hybrid DFT (HSE06) predicts that SrCa4Mg [P4/mmm] has an average volume per atom of 42 Å³/atom.
DSH predicts that GeS2 [P41212] has a calculated band gap of 3.4 eV. Experimentally, GeS2 (phase not stated) has a band gap of 3.4 eV.
DFT-PBEsol gives NaCd2InBr6 [R3] a C33 of 32.97 GPa, a C44 of 7.34 GPa, a highest zone-center phonon frequency of the computed cell of 167.2 cm⁻¹, a VRH Poisson's ratio of 0.390, a polycrystalline longitudinal sound velocity of 2.819 km/s and a speed of sound (shear waves, polycrystal) of 1.198 km/s.
DFT-PBEsol gives In2S3 [R-3c] ((10-10)-plane biaxial strain: -0.5%) an average volume per atom of 22 Å³/atom. Measurements on unstrained In2S3 (R-3c) find a volume of 21.83 Å³/atom (diffraction).
GW (G0W0@LDA) gives Rb2SrSnS4 [I-42m] (with the lattice vectors of K2SrSnS4) a calculated direct gap Eg,dir of 3.810 eV.
DFT (r2SCAN) predicts that In3BP3Sb [P3m1] has a ΔEf of 0.1 eV atom⁻¹.
DFT (r2SCAN) gives Y2AsSe [Pmmn] an average volume per atom of 24 Å³/atom.
SCAN predicts that delta-WN [P-6m2] (+0.75% shear deformation between [0001] and [1-100]) has a calculated band gap of 0.0 eV.
r2SCAN+D3(BJ) gives HfSSe [P3m1] an average volume per atom of 24 Å³/atom.
DFT-PBEsol predicts that SnPbSi2O8 [Cmmm] has a bulk modulus B of 223 GPa.
PET-OMat-S (machine-learned potential) gives Bi2AsN [P4/mmm] a bulk modulus B of 88 GPa.
DFT-PBEsol gives Sn2TaNbO7 [Cm] (+2% uniaxial strain along [001]) an average volume per atom of 14 Å³/atom.